Formula; Space group; Theory; Remark; Computed Eg [eV]; measured
A-type europium(III) oxide; P-3m1; HSE; -; 3.03; Eu2O3 (cubic, Ia-3): band gap 4.9 eV (powder, O K-edge XANES and K-alpha XES)
HfTiZnGa; I-4m2; r²SCAN; -; 0.00; -
half-Heusler ScNiBi; -; HSE; -; 0.26; -
PdSe; R3m; r²SCAN; -; 0.00; PdSe (P42/m): band gap 0.2 eV (thermal gap)
B3S3Br3; P21/c; HSE; -; 4.41; -
Cs3NdHo2Se6; C2/m; HSE; 4f levels left out; 2.56; -
KAs4O6Br; P6/mmm; HSE; -; 4.31; -
RaBiO(BO3); Pnma; r²SCAN; -; 4.15; -
Ti2Si; I4/mcm; r²SCAN; -; 0.00; -
SrZrBi3; Pbcm; r2SCAN+rVV10; -; 0.00; -
YO; Pmmn; HSE; -; 0.49; -
Er3Fe4Ge4; Immm; r²SCAN; 4f levels left out; 0.00; -
Na5AuCl4; I4/mmm; r2SCAN+rVV10; -; 2.31; -
LaCuMg2Se4; Cmcm; r²SCAN; -; 1.31; -
Cr3Co2Ga2; R3m; HSE; -; 0.00; -
Ba2Ge5Si3O18; P-6; HSE; -; 5.33; -